Calculated properties

CsPbCO3H (space group P-6m2, No. 187)
functional: LDA
hole effective mass (harmonic mean over directions): 0.096 mₑ

Ga5Al3N7As (space group P3m1)
functional: HSE
electronic density of states near the Fermi level (within about 0.4 eV): 0.066 states/eV per atom

Cu4AlGa2BS8 (space group C2)
functional: SCAN+rVV10
theoretical lowest direct band-gap energy E_dir: 1.741 eV

Pt4BSi (space group C2/m, No. 12)
functional: MACE-MPA-0 (machine-learned potential)
K0: 189 GPa

Fe13CoIr2 (space group P4/mmm, No. 123)
functional: rev-vdW-DF2
remark: doubtful: it includes the strain energy of another functional's geometry
formation enthalpy: 0.00 eV/atom

NbFe2 (space group Fd-3m)
functional: MN15-L
total magnetic moment per atom: 1.48 μB per atom

PuAl3 (space group Pm-3m, No. 221), +4.5% biaxial strain in the (001) plane, other dimensions held
functional: GGA-PBEsol
total magnetic moment per atom: 0.00 μB per atom

NbW4Mo5 (space group P4/mmm, No. 123)
functional: r²SCAN
unit-cell parameter a: 3.169 Å
length of lattice vector c: 15.86 Å
ρ_calc: 13.63 g/cm3
average nearest-neighbor distance: 2.737 Å

TiNb2Cd (space group P42/mmc)
functional: GGA-PBEsol
softest optical mode frequency at q = 0 (negative if unstable): 77.56 cm-1

Hf3NbS8 (space group R-3m)
functional: rev-vdW-DF2
formation enthalpy: -1.55 eV/atom

C4H6N2O4 (space group P-1), at 1 GPa
functional: r2SCAN+D3(BJ)-ATM
remark: doubtful
average electron effective mass: 5.23 mₑ

Ca3Ta2O3Te4 (space group P63, No. 173)
functional: HSE12s
theoretical bandgap energy: 0.00 eV

CoPdNi (space group Imm2, No. 44), +1.6% biaxial strain in the (001) plane
functional: SOGGA
total magnetic moment per atom: 0.94 μB per atom

CaMgAg3AuIn2 (space group R3m, No. 160), R3m order with 50% unlike pairs
functional: rMS-RPBEl
remark: doubtful: it includes the strain energy of another functional's geometry
energy relative to the Cm ordering: -11.78 meV per atom

PbSeS (space group P4/mbm, No. 127)
functional: SevenNet-l3i5 (machine-learned potential)
formation enthalpy: -0.31 eV/atom

Ca2ScAuS6 (space group Fm-3m, No. 225)
functional: BEEF-vdW
electronic density of states near the Fermi level (within about 0.2 eV): 0.627 states/eV per atom

FeAu3C6N6 (space group P-31m, No. 162)
functional: mBEEF
remark: doubtful: it includes the strain energy of another functional's geometry
formation enthalpy: 0.37 eV/atom

C15Bi2O15W3 (space group P-1, No. 2), at 0.5 GPa
functional: r2SCAN+rVV10
cell volume per atom: 16.0 Å³ per atom
measured: C15Bi2O15W3 (P-1) at ambient pressure: volume 17.61 Å³/atom (diffraction)

YHf2Al4 (space group I4/mmm, No. 139), +0.8% biaxial strain in the (001) plane
functional: HSE
electronic density of states near the Fermi level (within about 0.2 eV): 0.529 states/eV per atom

Sr6Pt2Au (space group P-31m, No. 162)
functional: PET-MAD-S 1.6 (machine-learned potential)
Voigt–Reuss–Hill shear modulus: 12.51 GPa
Hill Young's modulus EH: 32.55 GPa
C11: 43.83 GPa
C12: 19.86 GPa
C13: 19.45 GPa
C33: 40.68 GPa

CsNaOsO4 (space group I-4, No. 82), -1% uniaxial strain along [001]
functional: HSE
average strain perpendicular to the loading direction: 0.315 %

Cr4AgZnS8 (space group F-43m, No. 216)
functional: GGA-PBEsol
softest optical mode frequency at q = 0 (negative if unstable): 88.46 cm-1

TiMo2Al2 (space group P4/mbm), -1.2% biaxial strain in the (110) plane
functional: GGA-PBEsol
cell volume per atom: 15.0 Å³ per atom

ordered Sb2S1.5Se1.5, 2D form, +4% biaxial strain in its plane
functional: r²SCAN
remark: doubtful
valence band maximum below the vacuum level: 5.88 eV

ordered Ba0.25Ca0.75S (space group P4/mmm, No. 123), on the lattice of BaSr3S4
functional: GGA-PBEsol
K0: 33 GPa

Pb2GeO4 (space group Pnma, No. 62)
functional: SevenNet-0 (machine-learned potential)
remark: without LO-TO splitting
ω_max(Γ): 718 cm-1

BaTaP2 (space group R-3m, No. 166)
functional: HSE
formation enthalpy: -0.87 eV/atom

SiCl3 (space group R-3, No. 148), at 0.5 GPa
functional: r2SCAN+D3(BJ)
threshold energy for strong absorption (10 per micrometer): 5.694 eV
R(589 nm): 8.056 %
RI at 589 nm: 1.793
absorption index k at 589 nm: 0.000
RI at 193 nm: 1.926
absorption index k at 193 nm: 0.449

Ca2MnS3 (space group P-3m1, No. 164), on the lattice of Ca2MgS3
functional: r2SCAN+SOC
largest on-site spin moment: 4.456 μB
magnitude of the largest atomic orbital magnetic moment: 0.001 μB

Ni7AgIn4 (space group Imm2, No. 44), at 2.5 GPa
functional: MACE-MPA-0 (machine-learned potential)
cell volume per atom: 14.5 Å³ per atom

27R-SiC (space group R3m, No. 160)
functional: r²SCAN
unit-cell parameter a: 3.077 Å
length of lattice vector c: 67.98 Å
ρ_calc: 3.225 g/cm3
average nearest-neighbor distance: 1.884 Å
measured: a = 3.079, c = 67.996 Å (27R, hexagonal axes), density 3.21 g/cm³ (27R)

ZrMo2S8 (space group P-3m1, No. 164)
functional: rev-vdW-DF2
formation enthalpy: -0.60 eV/atom